DFT results

DFT-HSE06 gives Cu₂MgSnS₄ in #121 a calculated minimum direct band gap of 1.51 eV and a calculated band gap with SOC of 1.50 eV. Experiment gives it a band gap of 1.6 eV. DFT-HSE06 gives La2S3 in Pnma a calculated minimum direct band gap of 1.72 eV. As measured, La2S3 (γ, Th3P4-defect structure, I-43d) has an optical gap of 2.8 eV. DFT-HSE06 gives RbLiMoO₄ in #9 a calculated minimum direct band gap of 6.17 eV and a calculated band gap with SOC of 6.15 eV. DFT-HSE06 predicts that Ga₃AlN₄ in #115 has a calculated minimum direct band gap of 3.53 eV and a calculated band gap with SOC of 3.52 eV. In the lab, Al0.25Ga0.75N (alloy) shows an optical gap of 4.2 eV (film, nanostructure, 10 K, approximate absorption edge, waveguide layer in GaN quantum dot heterostructure, photoluminescence excitation). In the lab, Ga3AlN4 (alloy, P63mc) shows a band gap of 3.95 eV (film, 106 nm, 300 K, spectroscopic ellipsometry). DFT-HSE06 gives NaInTe₂ in #140 a calculated minimum direct band gap of 1.56 eV and a calculated band gap with SOC of 1.28 eV. DFT-HSE06 gives Zn₂SiO₄-III a calculated minimum direct band gap of 4.74 eV. In the lab, Zn2SiO4 (willemite, R-3) shows a band gap of 5.4 eV. r2SCAN+U+rVV10 predicts that Ca₂TaMoO₆ in #14 has a calculated minimum direct band gap of 2.72 eV. DFT-HSE06 gives PdZrF₆ in #225 a calculated minimum direct band gap of 4.53 eV, a D_calc of 3.55 g/cc and an energy relative to competing phases of -18 meV/atom. DFT-HSE06 predicts that Na₂Sn₂Ge₂O₇ in #147 has a calculated minimum direct band gap of 3.79 eV and a calculated band gap with SOC of 2.74 eV. HSE06+D3 predicts that Pb₄SnTeS₄ in #160 has a calculated minimum direct band gap of 0.50 eV, a calculated band gap with SOC of 0.09 eV, a D_calc of 7.61 g/cc and an energy relative to competing phases of 30 meV/atom. DFT-HSE06 gives CuHg₂InSe₄ in #8 a calculated minimum direct band gap of 0.24 eV and a calculated band gap with SOC of 0.19 eV. DFT-HSE06 predicts that alpha-Sr₃(PO₄)₂ in #166 has a calculated minimum direct band gap of 7.70 eV and a calculated band gap with SOC of 7.53 eV. DFT-HSE06 predicts that Rb₂TaNiSe₄ in #15 has a calculated minimum direct band gap of 2.44 eV and a calculated band gap with SOC of 2.41 eV. DFT-HSE06 predicts that Mg₂GaPN₄ in #82 has a calculated minimum direct band gap of 5.32 eV, a D_calc of 3.90 g/cc and an energy relative to competing phases of 27 meV/atom. DFT-HSE06 gives HgWO4 in C2/c a calculated minimum direct band gap of 4.00 eV. DFT-HSE06 gives stannite-type Cu₂HgGeTe₄ a calculated minimum direct band gap of 0.42 eV. DFT-HSE06 predicts that melilite-type Sr₂ZnSi₂O₇ has a calculated minimum direct band gap of 6.23 eV. DFT-HSE06 predicts that Ra3Sb4 in Fdd2 has a calculated minimum direct band gap of 0.98 eV and a calculated band gap with SOC of 0.89 eV. DFT-HSE06 predicts that CdIn₄P₄Se in #160 has a calculated minimum direct band gap of 1.25 eV. DFT-HSE06 gives LuYO2(O2) in Cm a calculated minimum direct band gap of 5.99 eV, a D_calc of 7.25 g/cc and an energy relative to competing phases of 40 meV/atom. DFT-HSE06 predicts that SrBi2Te4 in Pnma has a calculated minimum direct band gap of 1.37 eV. DFT-HSE06 gives Gd₃YO₆ in #206 a calculated minimum direct band gap of 5.35 eV. DFT-HSE06 predicts that Cu₈Ga₇OsO₁₆ in #1 has a calculated minimum direct band gap of 1.00 eV. DFT-HSE06 predicts that CuGaSiSe4 in I-4 has a calculated minimum direct band gap of 2.68 eV and a calculated band gap with SOC of 2.57 eV. DFT-HSE06 gives Ba3P6O6N8 in P-3 a calculated minimum direct band gap of 6.19 eV. r2SCAN+U predicts that Mn3O4 in I41/amd has a calculated minimum direct band gap of 1.47 eV. DFT-HSE06 predicts that Cd3V2O8 in Pmc21 has a calculated minimum direct band gap of 4.40 eV and a calculated band gap with SOC of 4.27 eV. DFT-HSE06 gives As₂Te₂S in #14 a calculated minimum direct band gap of 1.60 eV and a calculated band gap with SOC of 1.49 eV. DFT-HSE06 gives LiIn2PSe2 in Cc a calculated minimum direct band gap of 1.96 eV and a D_calc of 4.49 g/cc. DFT-HSE06 predicts that Hg₂W₂O₇ in #13 has a calculated minimum direct band gap of 3.61 eV. DFT-HSE06 predicts that Ag2CdSiSe2S2 in C2 has a calculated minimum direct band gap of 1.90 eV and a calculated band gap with SOC of 1.75 eV. DFT-HSE06 predicts that Cu₂TiSe₃ in #12 has a calculated minimum direct band gap of 0.97 eV.